compound, symmetry, theory, volume [Å³/atom], observed
Zn2SSe, "R3m, no. 160", RPBE, 23, -
cristobalite silica, "P4_12_12, no. 92", DFT-LDA, 14, "volume = 14.36 Å³/atom (301 K, diffraction)"
Pb2STe, R-3m, SevenNet-l3i5 (machine-learned potential), 31, -
Al3GaSbAs3, "R3m, no. 160", GFN1-xTB (tight binding), 23, -
LaIn3, "Pm-3m, no. 221", PET-OMAD-S (machine-learned potential), 26, -
AuInSb, "Amm2, no. 38", DFT (r2SCAN), 25, -
vacancy-ordered double perovskite cesium hexachloroplumbate(IV), "Fm-3m, no. 225", DFT (PBE), 35, volume = 31.38 Å³/atom (diffraction)
HfSn2Se6, "C2/m, no. 12", PET-OMat-S+D3(BJ) (machine-learned potential), 25, -
monoclinic gallium(III) sulfide, -, PBE+D3(BJ), 21, "volume = 21.34 Å³/atom (294 K, diffraction)"
LuPtSn, P-62m, PET-OMAD-S (machine-learned potential), 20, -
HfZrTi6Si8, "Cmmm, no. 65", DFT (PBEsol), 15, -
spinel FeNi2S4, -, DFT (PBE), 15, volume = 15.14 Å³/atom (diffraction)
MgCdHgTe3, "C222, no. 21", PET-MAD-S 1.6+D3(BJ) (machine-learned potential), 34, -
face-centered cubic palladium, -, rev-vdW-DF2, 15, volume = 14.75 Å³/atom (diffraction)
Ca2ZnN2, "I4/mmm, no. 139", DFT (PBEsol), 16, volume = 16.26 Å³/atom (diffraction)
CsRbPtI6, "F-43m, no. 216", PET-MAD-S 1.6 (machine-learned potential), 41, -
AlIn2GaAs2Sb2, Pmm2, PET-MAD-S 1.6 (machine-learned potential), 29, -
In4GaAs2Sb3, R3m, DFT (PBEsol), 31, -
FePTe3, C2/m, rVV10, 26, -
Y2Ga2AlInN6, P1, r2SCAN+D3(BJ)-ATM, 14, -
NiZnGa2, P-3m1, DFT (PBEsol), 15, -
As2Sb2S3Te3, "P-1, no. 2", PET-OMat-S+D3(BJ) (machine-learned potential), 26, -
tin dioxide (SnO2), "P4_2/nmc, no. 137", rigid-ion Morse (force field), 12, SnO2 (P42/mnm): volume = 11.97 Å³/atom (diffraction)
SnSi4, "C2, no. 5", PET-OMAD-S (machine-learned potential), 22, -
CsRbF2, R-3m, DFT (PBE), 26, -
In2GaAl3P3N3, "Cm, no. 8", DFT (PBE), 17, -
In4GaSb5, "I-4m2, no. 119", DFT (PBE), 35, -
LuYIr6C4, "P6/mmm, no. 191", SevenNet-l3i5 (machine-learned potential), 13, -
BaZnBO3F, "P-6, no. 174", SevenNet-l3i5 (machine-learned potential), 14, volume = 13.59 Å³/atom (diffraction)
In2Al2S5O, C2, DFT (PBEsol), 18, -
B20 RuGe, P213, SevenNet-0 (machine-learned potential), 15, -
rock-salt yttrium phosphide, -, DFT (PBE), 23, volume = 22.57 Å³/atom (diffraction)